Br4InKTl2 (space group P2/m, monoclinic)
functional: r2SCAN
calculated direct band gap: 2.140 eV

BiScSe3 (space group P2_1/m, monoclinic)
functional: HSE06
calculated direct band gap: 1.864 eV

CdMgS3Zn (space group P3m1, trigonal), (0001) biaxial strain, ε = -3.6%
functional: HSEsol
calculated direct band gap: 2.621 eV

CuLu3Sb2Te2 (space group P-4m2, tetragonal)
functional: HISS
calculated direct band gap: 2.185 eV

HfS4Zr (space group P2/m, monoclinic), uniaxially strained by -1% along [010]
functional: rVV10
calculated direct band gap: 0.924 eV

ZrPtS3Te (space group P3m1), -1% biaxial strain in the (0001) plane
functional: HSEsol+SOC
calculated direct band gap: 1.076 eV

Sb4Se4TeS (space group P2/m), -1.5% biaxial strain in the (001) plane, other dimensions held
functional: HISS
calculated direct band gap: 0.448 eV

O8TiZr3 (space group P-43m, cubic), (001) biaxial strain, ε = -1.6%
functional: r2SCAN
calculated direct band gap: 3.958 eV

As3KMg4 (space group P4/mmm, tetragonal), in the KMg4Sb3 lattice
functional: MGGAC
calculated direct band gap: 2.272 eV

Al2BN3 (space group Cc, monoclinic), +2% biaxial strain parallel to (100), zero out-of-plane strain
functional: HSE06
calculated direct band gap: 4.521 eV

S3SeTeZn5 (space group Imm2, orthorhombic)
functional: HSE06
calculated direct band gap: 2.189 eV

Na3Hg2In3Te8 (space group P-4)
functional: HSE06
calculated direct band gap: 1.254 eV

Al4As5Sc (space group I-4, tetragonal), in the GaAl4As5 lattice
functional: DD-RSH-CAM
calculated direct band gap: 2.645 eV

C2SiTi (space group P3m1, trigonal), under 12 GPa pressure
functional: WC
calculated direct band gap: 1.059 eV

CdN6 (space group C2, monoclinic), uniaxially strained by +2.4% along [100]
functional: vdW-DF-cx
calculated direct band gap: 2.372 eV

normal spinel Al2MgO4, uniaxially strained by -0.8% along [110]
functional: HSE06
calculated direct band gap: 7.232 eV

MgSSeZn (space group P-4m2, tetragonal)
functional: RS-DDH+SOC
calculated direct band gap: 3.480 eV

wolframite-type NbO4Sc
functional: HSE06
calculated direct band gap: 5.168 eV
measured: optical gap = 4.8 eV (from a fit with excitons, not a Tauc plot, at room temperature, by diffuse reflectance, on a powder)

RhAlF6 (space group R-3)
functional: PBEsol
calculated direct band gap: 1.800 eV

MgAg2TiS4 (space group I-42m)
functional: LDA
calculated direct band gap: 1.237 eV

KCuH2 (space group C2/m)
functional: optB88-vdW
calculated direct band gap: 1.623 eV

Ba2H7Mn (space group Cm, monoclinic)
functional: HISS+SOC
calculated direct band gap: 3.729 eV

HgSe3TeZn3 (space group R3m, rhombohedral)
functional: HSE06
calculated direct band gap: 1.006 eV
hole effective mass (harmonic mean over directions): 0.239 mₑ

MgTe (space group F-43m), +1.6% biaxial strain in the (001) plane
functional: HSE06
calculated direct band gap: 3.141 eV
measured: unstrained MgTe (F-43m): band gap = 3.67 eV (2 K)